## orthorhombic ordered In0.5Al0.5S [Ima2], (010)-oriented surface, t_film = 4.5 Å
HSE06 hybrid DFT results
calculated Eg^dir: 2.669 eV

## monoclinic Al2GaSb3 [Cc], (010)-oriented surface, t_film = 19.5 Å
HSE06 hybrid DFT results
calculated Eg^dir: 1.427 eV

## Ca2AuO2Br [R-3m]
r2SCAN+D4 results
calculated Eg^dir: 3.247 eV

## rhombohedral ClHLi2 [R-3m], (11-20)-oriented surface, t_film = 15.0 Å
HSE06@PBE results
calculated Eg^dir: 4.836 eV

## tetragonal HgNaPS4 [I-4], (100)-oriented surface, t_film = 15.9 Å
HISS results
remark: doubtful: the cells may differ in a second way, such as a distortion that only some of them made, so their differences needn't come from the stated change
calculated Eg^dir: 3.911 eV

## rhombohedral LaRbSe2 [R-3m], (11-20)-oriented surface, t_film = 17.6 Å
DFT (PBEsol) results
calculated Eg^dir: 1.940 eV

## hexagonal AuCoS2 [P6_3/mmc], (11-20)-oriented surface, t_film = 5.0 Å
HSE06 hybrid DFT results
calculated Eg^dir: 0.763 eV

## monoclinic Ba2O7V2 [C2/m], (110)-oriented surface, t_film = 18.5 Å
HSE12s results
calculated Eg^dir: 5.321 eV
experiment: bulk Ba2O7V2 (P-1): band gap = 3.09 eV (powder, UV-visible absorption edge)

## monoclinic Sb6SeTe8 [C2/m], 2D form, 1-layer
rVV10 results
calculated Eg^dir: 0.896 eV

## FeSbSe [P21/c], (010) surface, 9.0 Å film
HISS results
calculated Eg^dir: 1.317 eV

## rhombohedral KRhSe2 [R-3m]
HSE06 hybrid DFT results
calculated Eg^dir: 1.960 eV

## SrGaTaO5 [C2/c], (010) surface, 9.2 Å film
WC results
calculated Eg^dir: 1.616 eV